intermetallic RuAg₄ in No. 166, with the lattice vectors of RuPt₄ / DFT-PBEsol / calculated band-gap energy 0.00 eV
CaInF₆ (calcium indium fluoride) in No. 225 / DFT-PBEsol / formation energy -2.59 eV atom⁻¹
SrAlGaSe₄ (strontium aluminum gallium selenide) in No. 40 / DFT (r2SCAN) (remark: doubtful) / hole effective mass (harmonic mean over directions) 0.720 m_e
intermetallic Pd₆Pt₂Ag in No. 71 / HSE12s / density of states N(E) averaged over approximately EF ± 0.4 eV 0.845 states/eV per atom / enthalpy of mixing ΔH_mix from the I4/mmm end members Pt₈Ag and Pd₈Ag -11.52 meV atom⁻¹
intermetallic RhNi₂AgAl₄ in No. 123 / hybrid DFT (HSE06) / density of states N(E) averaged over approximately EF ± 0.2 eV 0.318 states/eV per atom
LiBiF₆ (lithium bismuth fluoride) in No. 149 / HISS / volume 13.3 Å³/atom; vs lab value: LiBiF6 (R-3): volume = 13.55 Å³/atom (diffraction)
Zn₃HgSeTe₃ in No. 160, external pressure of 3 GPa / Stillinger-Weber (force field) (remark: without LO-TO splitting) / maximum zone-center phonon frequency (no LO-TO splitting) 316 cm^-1
Pb₄Hg₂SnTe₇ (lead mercury tin telluride) in No. 160 / MACE-MPA-0 (machine-learned potential) (remark: without LO-TO splitting) / maximum zone-center phonon frequency (no LO-TO splitting) 130 cm^-1